L12 ScPd3 by DFT (r2SCAN) → mean atomic volume 16 Å³ per atom; vs observed: volume = 15.50 Å³/atom (diffraction)
TiMoPt4Ag2 (space group P-4m2, tetragonal) by SevenNet-0 (machine-learned potential) → C44 66.44 GPa, Poisson's ratio ν_H in the Hill approximation 0.375, polycrystalline P-wave velocity 4.442 km/s, polycrystalline shear wave velocity 1.984 km/s, Debye temperature Θ_D from the average sound velocity 264.7 K
MnMo7 (space group P4/mmm) by PBEsol+DMFT → calculated bandgap 0.0 eV
FeCo3Si2 (space group Cm, monoclinic), Cm order with 38% unlike pairs by DFT (PBEsol) → enthalpy of formation -0.5 eV per atom
YGeTaO6 (space group P-31c) by SevenNet-l3i5 (machine-learned potential) → lowest optical-branch frequency at the BZ center (negative for an imaginary mode) 87.05 cm-1
Au3GaTe4 (space group I-42m, tetragonal) by r2SCAN+D3(BJ)-ATM → density of electronic states g(E) within roughly 0.2 eV on either side of the Fermi level 0.530 states/eV per atom
ZnAlInS2Te2 (space group C2, monoclinic) by DFT (PBEsol) → directional harmonic mean hole mass ⟨1/m_h*⟩⁻¹ 0.295 m₀
BiInCl6 (space group R-3, rhombohedral) by DFT (PBEsol) → calculated smallest direct gap 2.837 eV